Formula	Space group	System	measured	Method	Remark	Result
Sb2STe2	P3m1	Cl substituting for S (site 2 of 3), 1 in 9	-	PBE+D3(BJ)	-	energy of substitution -0.2 eV
rock-salt cadmium monoxide	-	phosphorus substitutional on oxygen, 1 in 16	-	DFT-r2SCAN	doubtful: the moment doesn't fit the electron count, so bands are partly filled on this k-mesh	theoretical ε(lowest unoccupied) − ε(highest occupied) 0.000 eV
PtPd2Ni3Si3	Amm2	neutral Pd vacancy, 36-atom cell	-	DFT-r2SCAN	-	DOS near EF (about ±0.4 eV) 0.247 states/eV per atom
WMo2C3(11-20) surface	P-6m2	4.3 Å film	-	DFT-r2SCAN	-	theoretical band gap 0.0 eV
orthorhombic CsPbBr3	Pnma	(010) surface, 4.5 Å film	CsPbBr3 (perovskite, Pnma): ionisation energy = 5.5 eV (film, ultraviolet photoelectron spectroscopy)	revTPSS	-	valence band maximum below the vacuum level 6.4 eV
Al4HfZrC5	R3m	neutral Al vacancy (site 1 of 4), 33-atom cell	-	optB88-vdW	doubtful	DOS near EF (about ±0.4 eV) 0.286 states/eV per atom
HfZrN2(11-20) surface	P-6m2	9.5 Å film	-	DFT-PBEsol	-	vacuum work function 3.8 eV
Ga2Al2GeO8	Cm	-	-	optB86b-vdW	-	theoretical largest eigenvalue gap in the neighborhood of the Fermi level 3.111 eV; theoretical ε(lowest unoccupied) − ε(highest occupied) 3.111 eV